Computed values

* Mn2IrO6 (space group P321): r2SCAN+U volume 10.1 Å^3/atom
* Zn2SnO3(CO3) (space group P-1): r2SCAN+rVV10 volume 10.7 Å^3/atom
* CuGa5O8 (space group P21/m), no spin: r2SCAN volume 10.5 Å^3/atom
* Lu2HSe (space group P4/nmm): r2SCAN volume 19.0 Å^3/atom
* Cs7In5Si6O22 (space group Pm): r2SCANh volume 16.7 Å^3/atom
* guanajuatite (dibismuth triselenide), no spin: r2SCAN+rVV10 volume 28.4 Å^3/atom; vs experiment: Bi2Se3 (Pnma): volume 28.11 Å³/atom (diffraction)
* PtVSbS6 (space group P-1): r2SCAN+rVV10 volume 20.5 Å^3/atom
* GeTaSe4 (space group Pnnm): r2SCAN+rVV10 volume 26.1 Å^3/atom
* Mn3Pd (space group P-4m2): r2SCAN volume 14.8 Å^3/atom
* BaMgMoO5 (space group P-1): r2SCAN volume 15.5 Å^3/atom
* MgHf3Mo (space group P3): r2SCAN volume 21.0 Å^3/atom
* MnFeGa2 (space group I4/mmm): r2SCAN volume 13.4 Å^3/atom
* Ti3NbP5 (space group P21/m): r2SCAN+rVV10 volume 15.4 Å^3/atom
* BeBrF (space group Pbcm): rev-vdW-DF2 volume 19.6 Å^3/atom
* SiP (space group P-3), no spin: r2SCAN+rVV10 volume 21.0 Å^3/atom; vs experiment: SiP (Cmc21): volume 20.64 Å³/atom (293 K, diffraction)
* BiSb2S5 (space group C2): r2SCAN+rVV10 volume 25.1 Å^3/atom
* IrTaO5 (space group P21/c): r2SCAN+rVV10 volume 11.1 Å^3/atom
* BaHfSeS2 (space group Pnma): r2SCAN+rVV10 volume 25.3 Å^3/atom
* Ga2WN4 (space group P-42m): r2SCAN volume 13.0 Å^3/atom
* Ga(CO3)F (space group Pnnm): r2SCAN+rVV10 volume 11.0 Å^3/atom
* BaSrCrRuO6 (space group P63mc): r2SCAN volume 12.8 Å^3/atom
* Cu3PdO4 (space group Pmmm): r2SCAN+U volume 11.2 Å^3/atom
* Hf2V2Zn3 (space group P6/mmm): r2SCAN volume 15.9 Å^3/atom
* AlTa3N6 (space group Pnma): r2SCAN volume 11.6 Å^3/atom
* In2CrO3 (space group C2/m): r2SCAN+U volume 18.8 Å^3/atom
* IrMoO5 (space group P21/c): r2SCAN+rVV10 volume 11.3 Å^3/atom
* Cr5Nb2W2O18 (space group P-421m): r2SCAN+U volume 10.7 Å^3/atom
* HgTeS3 (space group P21/c): r2SCAN volume 26.7 Å^3/atom
* GaNbO3 (space group Pc): r2SCAN volume 13.1 Å^3/atom
* Nb7Ge (space group C2/m): r2SCAN volume 17.6 Å^3/atom
* orthorhombic lanthanum vanadium trioxide: HSE06 volume 12.0 Å^3/atom; vs experiment: volume 12.08 Å³/atom (diffraction)
* Lu2Cr7N9 (space group P-3m1): HSE06 volume 9.8 Å^3/atom